ordered InTe0.5Se0.5 (#123) (at 6 GPa) was studied in TPSS (remark: doubtful: the k-mesh, or the interpolation on it, may be too coarse), where its density of electronic states g(E) within roughly 0.2 eV on either side of the Fermi level equals 0.493 states/eV per atom and its average vF equals 7.018 10⁵ m/s.

magnesium iron boride (Mg8Fe4B) (#227) was studied in PBE, where its largest local spin magnetic moment μ_spin equals 2.130 μ_B.

Within r2SCAN, a two-dimensional crystal of HfSTe is found to have a theoretical VBM–CBM gap of 0.3 eV.

magnesium zirconium nitride (Mg4ZrN4) (#215) (+0.5% isotropic strain within the (001) plane) was studied in TPSS, where its average electron effective mass equals 0.36 mₑ.

ZnSiCl6 (P3) was studied in r2SCAN, where its E_form equals -1.1 eV/atom.

CaCdAsI (#25) (uniaxial [001] strain of +2%) was studied in PBE+D4, where its E_strain equals 0.431 meV/atom and its uniaxial stress (tension positive) equals 0.193 GPa.

tin oxide (SnO2) (#137) was studied in LDA, where its volume equals 11 A^3/atom. Measurements on SnO2 (P42/mnm) find a volume of 11.97 Å³/atom (diffraction).

Within PBE, chromium silicide (CrSi2) (#225) is found to have a theoretical VBM–CBM gap of 0.0 eV. In the lab, CrSi2 (hexagonal C40, P6222) shows a band gap of 0.4 eV (quoted from earlier experiments).

ordered Sn0.5Ge0.5Se0.75Te0.25 (#47) was studied in PET-OMat-S (machine-learned potential), where its E_form equals -0.2 eV/atom.

Within PBEsol, platinum nickel silicide (PtNiSi2) (#26) is found to have a lattice constant a of 3.449 Å, a unit-cell parameter b of 5.780 Å, a c lattice constant of 5.346 Å, a density of 9.659 g cm⁻³, an average nearest-neighbor distance of 2.317 Å and a minimum first-shell distance around Si of 2.295 Å.

dolomite (CaMgC2O6) (-1.2% isotropic strain within the (0001) plane) was studied in r2SCAN+rVV10, where its volume equals 10 A^3/atom. When unstrained CaMgC2O6 (R-3) is measured, the volume is 10.65 Å³/atom (diffraction).

barium aluminum hafnium oxide (BaAl2HfO6) (#155) was studied in PBE, where its volume equals 11 A^3/atom.

Within PBE, FeNi5 intermetallic (#164) (uniaxial [0001] strain of +2.4%) is found to have a theoretical VBM–CBM gap of 0.0 eV.

Within PBEsol, NiAgCu2 intermetallic (#3) (+4.5% isotropic strain within the (001) plane) is found to have a lattice constant a of 4.653 Å, a unit-cell parameter b of 5.518 Å, a c lattice constant of 4.357 Å, a density of 9.279 g cm⁻³, an average nearest-neighbor distance of 2.567 Å and a minimum first-shell distance around Cu of 2.546 Å.

HfZrSiGeO8 (I-4) (+1.12% shear strain between [110] and [001]) was studied in PBE0@PBE, where its theoretical lowest direct band-gap energy E_dir equals 7.036 eV.

ordered Cd0.5Hg0.5Te (#160) was studied in Stillinger-Weber (force field), where its shear modulus (VRH average) equals 17.08 GPa, its isotropic Young's modulus in the Voigt–Reuss–Hill (VRH) scheme equals 45.18 GPa, its elastic stiffness coefficient c11 equals 67.40 GPa, its elastic stiffness coefficient c12 equals 31.20 GPa, its elastic stiffness coefficient c13 equals 28.84 GPa and its elastic stiffness coefficient c33 equals 69.62 GPa.

LuAgOSe (#109) was studied in PBEsol, where its density equals 8.778 g cm⁻³, its average nearest-neighbor distance equals 2.289 Å, its lattice constant a equals 5.220 Å, its c lattice constant equals 10.49 Å and its d_avg (Lu site to first-shell neighbours) equals 2.029 Å.

Within r2SCAN0, lanthanum yttrium scandium oxide (LaYSc2O6) (#187) is found to have a theoretical lowest direct band-gap energy E_dir of 5.915 eV.

Within PBEsol, silver sulfide (Ag2S) (#63) (initially P21/c) (remark: doubtful: it relaxed to a cell whose proportions differ from the given one's by over 8%) is found to have an E_form of 0.0 eV/atom. When Ag2S (α) is measured, the formation enthalpy is -32 kJ/mol (298 K).

Within PBE, PdCo3 intermetallic (#166) is found to have a lattice constant a of 2.595 Å, a c lattice constant of 25.03 Å, a density of 9.663 g cm⁻³, an average nearest-neighbor distance of 2.498 Å, a minimum first-shell distance around Pd of 2.595 Å and a longest Pd–neighbour distance in the first coordination sphere of 2.673 Å.

Within LDA, Mn2FeCo (Pmmm) (+1.5% biaxial strain in the (001) plane) (remark: doubtful) is found to have a density of electronic states g(E) within roughly 0.2 eV on either side of the Fermi level of 1.440 states/eV per atom.

Within SevenNet-0 (machine-learned potential), L12 Ag3In is found to have a polycrystalline longitudinal elastic wave velocity vl of 3.150 km/s, a polycrystalline transverse sound velocity of 1.110 km/s and a Debye temperature (elastic) of 140.7 K.

AuZn3SbO6 (#167) was studied in r2SCAN (remark: doubtful), where its orientationally averaged effective hole mass (harmonic average) equals 2.480 mₑ.

Within PBEsol, PtRu5 intermetallic (#164) is found to have a volume of 14 A^3/atom.